Simulation summary

Task: estimate the Boltzmann equation in the hybrid HSE06 result for the thallium calcium oxide Tl₂Ca₂O₅ (space group Cmc2₁) (temperature: 300).
Answer: mean lattice thermal conductivity at 300 K by the Boltzmann equation in HSE06 2.73 W/(m K), lattice thermal conductivity in HSE06 at 300 K in the worst direction 2.02 W/(m K), ratio of the lattice thermal conductivity in HSE06 at 300 K in the best direction to that in the worst 2, mean width of the phonons, as a share of their frequency, in HSE06 at 300 K 4.3 % and share of the lattice thermal conductivity that is tunnelling between modes at 300 K by the Boltzmann equation in HSE06 16.43 %

Task: estimate the full matrix elements in PBEsol, on HSE06's bands result for the calcium tin nitride CaSnN₂ (space group R3̄m) (carriers: electrons).
Answer: electron mobility from full matrix elements 940 cm²/(V s)

Task: estimate the r²SCAN result for the (20-1) surface of CoGaO3 (space group C2/m) (no spin).
Answer: ionization energy 6.31 eV

Q: What does r²SCAN give for a (011̄2)-oriented C1 Mg1 S2 Y2 surface (space group P3̄m1)?
A: The ionization energy is 4.09 eV.

Q: What does phonons at Γ and the response to a field (r2SCAN+rVV10) give for InSiTe3 (space group R-3) (temperature: 600, bands: hse06, carriers: electrons, doping: 19)?
A: The static permittivity, as AMSET was given it is 16.9 and the polar phonon's effective energy is 17 meV.

Task: estimate the r2SCAN+rVV10 result for Sr6Bi3O (space group Cmc21).
Answer: density 4.96 g/cm³, energy above competing phases 147 meV/atom, cohesive energy 3.58 eV/atom and states at Fermi level 0.40 per eV per atom

Task: estimate the r²SCAN result for a (2 1 0)-oriented Fe1 Gd1 O6 Pb1 Ti1 surface (space group Pc).
Answer: surface energy 0.97 J/m2

Task: estimate the B3LYP result for ramsdellite TiO2 (space group Pnma).
Answer: formation energy -3.31 eV/atom
Experimentally, TiO2 (phase not stated) has a formation enthalpy of -3.264 eV/atom (298 K).

Task: estimate the HSE result for Ge1 H3 Si1 (space group C2/m).
Answer: calculated least direct gap 3.27 eV

Q: What does r²SCAN give for La1 Nd1 O4 (space group Cm) (remark: 4f levels left out)?
A: The calculated least direct gap is 4.26 eV.

Task: estimate the HSEsol result for LaSc3C3 (space group R3c).
Answer: formation energy -0.35 eV/atom

Q: What does r²SCAN give for a (101̄2)-oriented surface of chromium technetium carbide Cr₃Tc₂C₄ (space group P6₃/mmc) (treated as non-magnetic)?
A: The work function is 4.65 eV.

Task: estimate the r2SCAN+rVV10, from the optical spectrum result for Ge3 La1 O9 Sr2 (space group P3̄m1).
Answer: plasma energy of the free electrons 3.70 eV

Q: What does isotropic Eliashberg theory in r2SCAN give for intermetallic TiNb₂Mo₃Ga₂ (space group C2) (spin-orbit: if heavy)?
A: The superconducting temperature by isotropic Eliashberg theory is 16.9 K.

Q: What does r2SCAN+rVV10 give for ordered Cd₀.₇₅Zn₀.₂₅Te (space group P4̄3m)?
A: The volume is 32.9 Å³/atom.

Q: What does r²SCAN give for SrPt3Ga6 (space group P21/m)?
A: The formation energy is -0.68 eV/atom.

Q: What does HSE give for the strontium cadmium antimonide Sr₂CdSb₂ (space group Cmc2₁)?
A: The calculated least direct gap is 1.27 eV.

Q: What does r²SCAN give for C4 N1 Nb5 (space group P3̄m1)?
A: The net magnetic moment is 0.00 μB/atom.

Q: What does r²SCAN give for 10H-SiC (space group P3m1)?
A: The calculated least direct gap is 3.54 eV.
When SiC (3C, F-43m) is measured, the smallest direct gap is 6.0 eV (298 K).

Task: estimate the G₀W₀@r2SCAN result for Be1 N2 Si1 (space group P4̄m2) (start: r²SCAN).
Answer: least direct gap by G0W0 from r2SCAN 5.76 eV and excess of the least direct gap over the band gap by G0W0 from r2SCAN 0.17 eV

Task: estimate the r2SCAN+U result for Ba4 Br6 Fe4 Hf2 O16 Pb1 Sr4 (space group Pmna).
Answer: net magnetic moment 0.00 μB/atom

Task: estimate the r2SCAN+rVV10 result for the potassium thulium selenide KTmSe₂ (space group R3̄m).
Answer: shear modulus 29 GPa and Young's modulus 72 GPa

Q: What does r²SCAN give for a (2 0 1)-oriented surface of scandium aluminum phosphide ScAl₇P₈ (space group P4̄m2) (remark: may be polar)?
A: The surface energy is 1.10 J/m2.

Task: estimate the r²SCAN result for a (1 1 1)-oriented intermetallic Ta₃Mo₄Re₂Fe surface (space group P4/mmm).
Answer: surface energy 3.17 J/m2

Q: What does Meep, on r2SCAN+rVV10 give for LaRu3C (space group Pm-3m)?
A: The wire-grid extinction ratio at 365 nm is 28.4 dB and the wire-grid transmittance at 365 nm is 65 %.

Q: What does r²SCAN give for PtAu2Al6 (space group I4/mcm)?
A: The volume is 16.9 Å³/atom.

Q: What does r²SCAN give for the yttrium bismuth thorium oxide Y₂BiThO₄ (space group P4/mmm)?
A: The calculated band gap is 0.00 eV.

Task: estimate the r²SCAN result for Ge1 Li1 N1 O3 Zn2 (space group Pmn2₁).
Answer: mean electron effective mass 0.31 m_e

Task: estimate the r2SCAN+rVV10 result for the lutetium niobium oxide LuNbO₃ (space group P2₁).
Answer: formation energy -3.35 eV/atom

Task: estimate the r²SCAN result for the cadmium indium sulfide CdIn₂S₄ (space group P4̄2m).
Answer: bulk modulus 38 GPa
Experimentally, CdIn2S4 (Fd-3m) has a bulk modulus of 78 GPa (powder, high-pressure X-ray diffraction).

Q: What does HSE give for ordered Cd₀.₂₅Zn₀.₇₅CN₂ (space group I4̄2m)?
A: The calculated band gap is 3.95 eV.

Q: What does HSE give for Cu1 La2 Sb1 Se5 (space group Pnma)?
A: The calculated least direct gap is 1.15 eV.